First-principles data

InCu2ScO4 (P-3m1, No. 164) by r2SCAN → volume 13.2 Å3/atom
Co3Rh (Cmc21, No. 36) by PBE → volume 11.9 Å3/atom
WC-type NbN (P-6m2), -1.5% biaxial strain in the (0001) plane by PBE → volume 10.7 Å3/atom [expt.: unstrained NbN (P-6m2): volume = 10.44 Å³/atom (diffraction)]
wurtzite zinc(II) oxide, -2% uniaxial deformation along [1-100] by PW91 → volume 12.1 Å3/atom [expt.: unstrained ZnO (P63mc): volume = 11.90 Å³/atom (293 K, diffraction)]
TiPbSc2O6 (P4/mmm, No. 123) by SevenNet-0 (machine-learned potential) → volume 12.8 Å3/atom
InScZrC (P-6m2, No. 187) by PET-OMat-S (machine-learned potential) → volume 18.6 Å3/atom
Y4SbO4Cl (P2/m, No. 10) by MACE-MPA-0 (machine-learned potential) → volume 18.7 Å3/atom
NiAs-type molybdenum mononitride by vdW-DF-C09 → volume 10.0 Å3/atom [expt.: MoN (P63mc): volume = 10.01 Å³/atom (diffraction)]
ZrSiO4 (P321) by PBEsol → volume 20.4 Å3/atom [expt.: ZrSiO4 (I41/amd): volume = 10.91 Å³/atom (diffraction)]
NbHfN2 (P4/mmm, No. 123) by PBEsol → volume 10.9 Å3/atom
β-silicon nitride by r²SCAN+D3(BJ) → volume 10.4 Å3/atom [expt.: volume = 10.39 Å³/atom (200 K, diffraction)]
Re3N (P-6m2, No. 187), +3% (11-20) biaxial strain by PET-OMAD-S (machine-learned potential) → volume 12.6 Å3/atom
Al2TaZr3C2 (P3m1, No. 156), -1.5% uniaxial deformation along [0001] by PBE → volume 16.5 Å3/atom
VCuS2 (P-3m1, No. 164) by PET-OMat-S (machine-learned potential) (remark: not the ground state) → volume 15.1 Å3/atom
SnSiO4 (P21, No. 4), +1% (001) biaxial strain by PBE → volume 18.7 Å3/atom
Hf2TiSi6 (C222, No. 21) by PW91 → volume 15.7 Å3/atom